Calculated properties

GGA-PBE predicts that V4O7 (P-1) has an a-axis length of 5.550 Å, a b lattice parameter of 6.808 Å, a unit-cell edge length c of 7.051 Å, a unit-cell parameter α of 64.29 deg and a lattice angle γ of 75.02 deg. Experiment gives it a = 5.504 Å (four-circle X-ray diffraction, on the paper's own axes).
r2SCAN+rVV10 predicts that Cu3MgO6H6Cl2 (P-3m1) has a net magnetic moment μ of 0.17 μ_B/atom.
revPBE+D3 predicts that AlB2-type chromium diboride has an a-axis length of 2.923 Å and a unit-cell edge length c of 2.992 Å. Experiment gives it a = 2.969 Å (hexagonal).
vdW-DF2 predicts that caesium silver bismuth chloride double perovskite (Fm-3m) has an E_f of -1.61 eV atom⁻¹.
MS2 gives A-type dipraseodymium trioxide an a-axis length of 3.867 Å and a unit-cell edge length c of 6.039 Å. Measurements on it find a = 3.851, c = 5.996 Å (hexagonal La2O3 type).
r2SCAN+rVV10, corrected for spin-orbit coupling predicts that MoSi2-type Al2Os has an E_f of -0.59 eV atom⁻¹.
GGA-PBE gives CsCl-type CsI (Pm-3m) an ε∞ of 3.20. In the lab, it shows an electronic permittivity of 3.09 (low temperature).
rVV10 predicts that rhombohedral tetraboron carbide has an E_f of -0.05 eV atom⁻¹. In experiments on it, the formation enthalpy is -17.1 kcal/mol (298 K).